Simulation summary

With LAK, we obtain for TiRu<sub>6</sub>P<sub>4</sub> (P-6m2) a density of electronic states g(E) within roughly 0.4 eV on either side of the Fermi level of 0.402 states/eV per atom. Calculations on CuZn<sub>3</sub>Te<sub>4</sub> (P-43m) ((110)-plane biaxial strain: +1%) with PBEsol+D3(BJ) yield a density of electronic states g(E) within roughly 0.2 eV on either side of the Fermi level of 0.503 states/eV per atom. With rVV10, we obtain for HgSnS<sub>2</sub> (P4/mmm) a density of electronic states g(E) within roughly 0.4 eV on either side of the Fermi level of 0.245 states/eV per atom, a G<sub>Hill</sub> of 23.24 GPa, an aggregate Young's modulus Y (VRH) of 61.75 GPa, a max. Γ phonon freq. (computed cell) of 213.0 cm-1 and a Poisson's ratio ν<sub>H</sub> in the Hill approximation of 0.329. Calculations on In3Al2P5 (I-4m2) (+1% biaxial strain in the (001) plane) with HISS yield a computed band-gap energy of 2.36 eV. In the lab, In3Al2P5 (alloy, P63mc) shows a band gap of 2.23 eV (nanostructure, 300 K, photoluminescence). With r²SCAN+SOC, we obtain for Ca<sub>4</sub>LaYSe<sub>6</sub> (C2/m) a density of electronic states g(E) within roughly 0.4 eV on either side of the Fermi level of 0.265 states/eV per atom. With r²SCAN+rVV10, we obtain for Sb<sub>2</sub>Se<sub>3</sub> (P-3m1) a volume of 27.7 Å³/atom. When Sb2Se3 (Pnma) is measured, the volume is 26.92 Å³/atom (diffraction). Calculations on Sc<sub>3</sub>In<sub>2</sub>YN<sub>6</sub> (Amm2) with SevenNet-l3i5 (machine-learned potential) yield a G<sub>Hill</sub> of 98.78 GPa, an aggregate Young's modulus Y (VRH) of 248.2 GPa, a Poisson's ratio ν<sub>H</sub> in the Hill approximation of 0.257, a polycrystalline longitudinal sound velocity of 7.157 km/s, a polycrystalline transverse sound velocity of 4.096 km/s and an elastic Debye temperature θ<sub>D</sub> of 581.8 K. Calculations on BaCa<sub>2</sub>P<sub>2</sub> (P-3m1) (ε = +3% along [11-20], all other strain components zero) with DFT (LDA) yield a computed band-gap energy of 1.29 eV. With optB88-vdW, we obtain for SrPbCl<sub>4</sub> (P4/mmm) a volume of 29.0 Å³/atom. With DFT (PBEsol), we obtain for Sn (Pm-3n) a volume of 26.8 Å³/atom. When Sn (I41/amd) is measured, the volume is 27.06 Å³/atom (298 K, diffraction). Calculations on Sn<sub>2</sub>Ge<sub>3</sub>S<sub>2</sub>Se<sub>3</sub> (R3m) (at 1 GPa) with DFT (r2SCAN) yield an a-axis length of 3.949 angstrom, a lattice constant c of 52.56 angstrom, a calculated density of 5.308 g/cc, a mean nearest-neighbor separation of 2.667 angstrom, a minimum first-shell distance around S of 2.570 angstrom and a first-shell S bond distance (max.) of 3.010 angstrom. Calculations on MgZrIrTl (F-43m) with r²SCAN+rVV10 yield an average electron effective mass of 1.07 m₀. Calculations on GeSiO4 (Pmmm) with DFT (r2SCAN) yield a volume of 8.6 Å³/atom. With HSE06+D3(BJ), we obtain for Sb<sub>2</sub>SnSe<sub>5</sub> (P1) a computed smallest direct gap of 1.903 eV. Calculations on In5P3Sb2 (R3m) with PET-OMAD-S (machine-learned potential) yield a lowest q = 0 optical phonon frequency ν<sub>opt</sub> (minus sign if imaginary) of 27.90 cm-1, a directionally averaged lattice thermal conductivity κ<sub>L</sub> at room temperature of 7.692 W/mK, a κ<sub>lat</sub> ⊥ c at room temperature of 8.741 W/mK, a lattice contribution to the c-axis thermal conductivity at room temperature of 5.594 W/mK and an orientation-averaged phonon thermal conductivity at room temperature for isotopically pure material of 7.715 W/mK. Calculations on Mg<sub>2</sub>Si<sub>2</sub>P<sub>2</sub>SbAs (P1) with hybrid DFT (HSE06) (remark: doubtful: it includes the strain energy of another functional's geometry) yield an E<sub>mix</sub> (ref. MgSiPAs and MgSiPSb, both Cc) of 9.818 meV per atom. Calculations on AlN (Fm-3m) (+2.4% biaxial strain in the (001) plane) with DFT (PBEsol) yield a lowest q = 0 optical phonon frequency ν<sub>opt</sub> (minus sign if imaginary) of 364.4 cm-1, a directionally averaged lattice thermal conductivity κ<sub>L</sub> at room temperature of 53.54 W/mK, a κ<sub>lat</sub> ⊥ c at room temperature of 48.99 W/mK, a lattice contribution to the c-axis thermal conductivity at room temperature of 62.63 W/mK and an orientation-averaged phonon thermal conductivity at room temperature for isotopically pure material of 53.57 W/mK. Experimentally, unstrained AlN (2H, P63mc) has a thermal conductivity of 2.85 W/(cm K). Experimentally, unstrained AlN (P63mc) has a thermal conductivity of 170 W/(m K) (packaging ceramic). Experimentally, unstrained AlN (wurtzite, P63mc) has a thermal conductivity of 180 W/(m K) (ceramic). With HISS, we obtain for BaCaSr2Au8 (C2/m) (remark: doubtful: the cell and its end members may not have kept one structure) an E<sub>mix</sub> (ref. BaSrAu<sub>4</sub> and CaSrAu<sub>4</sub>, both Immm) of 9.992 meV per atom. Calculations on ScGa<sub>6</sub>AlN<sub>8</sub> (P-42m) with GFN1-xTB (tight binding) (remark: without LO-TO splitting) yield a highest optical phonon frequency at Γ of 550 cm-1. Calculations on MgCd<sub>3</sub> (I4/mmm) (using the MgAg<sub>3</sub> cell parameters) with DFT (r2SCAN) yield a mean nearest-neighbor separation of 2.907 angstrom and a ⟨d<sub>NN</sub>⟩ (Cd site, 12-fold coordination) of 2.911 angstrom. With DFT (r2SCAN), we obtain for Ti<sub>4</sub>Si<sub>3</sub>Ge (Cmmm) a volume of 14.8 Å³/atom. With DFT (r2SCAN), we obtain for ScTi<sub>2</sub>B<sub>6</sub> (P6/mmm) a ρ(300 K) of 6.7 μΩ cm. Calculations on RhCuGa<sub>2</sub> (I-4m2) with hybrid DFT (HSE06) yield a density of electronic states g(E) within roughly 0.2 eV on either side of the Fermi level of 0.189 states/eV per atom, a mean carrier speed at the Fermi energy of 9.848 10⁵ m/s, a G<sub>Hill</sub> of 53.43 GPa, an aggregate Young's modulus Y (VRH) of 144.0 GPa, an elastic constant C<sub>11</sub> of 216.5 GPa and an elastic constant C<sub>12</sub> of 190.3 GPa. Calculations on Zn<sub>4</sub>SSe<sub>2</sub>Te (Pmm2) (under +1.2% shear between [100] and [010]) with DFT (r2SCAN) yield a computed band-gap energy of 1.57 eV. With WC, we obtain for YSc<sub>2</sub>InN<sub>4</sub> (Cmmm) ((001)-plane biaxial strain: +0.5%) an E(ε) − E(0) of 0.617 meV per atom and a mean in-plane stress σ<sub>∥</sub> (positive = tensile) of 1.993 GPa. Calculations on Cu<sub>2</sub>ZnY<sub>2</sub>Se<sub>5</sub> (Cm) with hybrid DFT (HSE06) yield a computed band-gap energy of 2.09 eV. Calculations on YPt<sub>2</sub>Pd (Cmmm) with WC yield a density of electronic states g(E) within roughly 0.4 eV on either side of the Fermi level of 0.691 states/eV per atom. Calculations on In<sub>3</sub>AlN<sub>3</sub>Sb (Cm) with hybrid DFT (HSE06) yield a formation energy of 0.02 eV atom⁻¹. Calculations on Ag<sub>3</sub>AlGa<sub>2</sub>O<sub>6</sub> (C2/m) (uniaxial strain ε = -1% along [001]) with GW (G₀W₀@PBEsol) yield a computed smallest direct gap of 2.288 eV. Calculations on Lu<sub>2</sub>S<sub>2</sub>Te (Immm) with DFT (r2SCAN) (remark: doubtful) yield an average electron effective mass of 0.35 m₀. Calculations on Ba2In (I4/mcm) with DFT (LDA) yield a formation energy of -0.29 eV atom⁻¹. Calculations on Hf<sub>2</sub>SnSe<sub>6</sub> (P-3m1) ((0001)-plane biaxial strain: +1.5%) with r²SCAN+D3(BJ) yield a volume of 26.2 Å³/atom.